crystal & space group & system & functional & remark & result & expt. \\
\hline
Sr3Sc2Li2O5Se2 & I4/mmm & - & DFT (PBEsol) & - & bulk modulus 78 GPa & - \\
orthorhombic nickel monosilicide (NiSi) & No. 59 & +3% shear strain between [010] and [100] & DFT (PBEsol) & - & density of states within about 0.2 eV of the Fermi level 0.281 states/eV per atom; mean Fermi velocity 5.716 10⁵ m/s; energy relative to the unstrained cell 4.069 meV/atom; shear stress 3.861 GPa & - \\
CsCo2P2 & I4/mmm & - & DFT (PBEsol) & - & bulk modulus 62 GPa & - \\
monoclinic strontium magnesium iodide Sr₂MgI₆ & No. 12 & - & vdW-DF3-opt1 & - & hole mass (harmonic mean over directions) 0.690 m_e & - \\
Rb2NaCaF6 & Fm-3m & - & r2SCAN meta-GGA & - & lattice constant a 8.849 Å; density 3.336 g/cm³; mean distance to the nearest neighbour 2.393 Å; shortest distance from Na to its first shell of neighbours 2.217 Å; longest distance from Na to its first shell of neighbours 2.217 Å & - \\
monoclinic magnesium cadmium telluride MgCd₂Te₃ & No. 9 & - & r2SCAN meta-GGA & without LO-TO splitting & highest zone-center phonon frequency 254 cm⁻¹ & - \\
rhombohedral scandium zinc indium oxide ScZn₃InO₆ & No. 160 & at 4 GPa & r2SCAN meta-GGA & - & volume 12.1 Å³ per atom & - \\
monoclinic magnesium cadmium zinc selenide Mg₂CdZnSe₄ & No. 8 & +1.6% biaxial strain in the (001) plane, other dimensions held & DFT (PBEsol) & - & lowest optical phonon at the zone centre (negative if imaginary) 45.30 cm⁻¹; mean electronic relative permittivity 5.975; long-wavelength refractive index (mean over directions) 2.444 & - \\
Ru3Rh2Pt & P3m1 & - & HSE06 hybrid DFT & - & calculated band gap 0.00 eV & - \\
monoclinic scandium tantalate (ScTaO₄) & No. 15 & - & rev-vdW-DF2 & - & calculated smallest direct gap 3.783 eV & - \\
Heusler ScCo₂Sn & - & - & DFT (PBEsol) & - & volume 14.3 Å³ per atom & volume 14.81 Å³/atom (diffraction) \\
AlInGa2P3As & Cm & - & GFN1-xTB (tight binding) & - & highest zone-centre vibration of the computed cell 417.7 cm⁻¹; energy of mixing from In2Ga2P3As and Al2Ga2P3As in the Fmm2 structure -72.11 meV/atom & - \\
NiCuTe & F-43m & -3% biaxial strain in the (001) plane & HSE06 hybrid DFT & doubtful: the k-mesh, or the interpolation on it, may be too coarse; without LO-TO splitting & highest zone-center phonon frequency 232 cm⁻¹ & - \\
tetragonal Ta-W-Ir-Al compound Ta₂W₃IrAl₂ & No. 99 & - & DFT (PBEsol) & without LO-TO splitting & highest zone-center phonon frequency 348 cm⁻¹ & - \\
Sn2Se3Te & P3m1 & - & vdW-DF-cx & - & volume 27.0 Å³ per atom & - \\
cubic sodium barium mercury arsenide NaBaHgAs & No. 216 & - & LDA (VWN) & - & mean electron effective mass 0.18 electron masses & - \\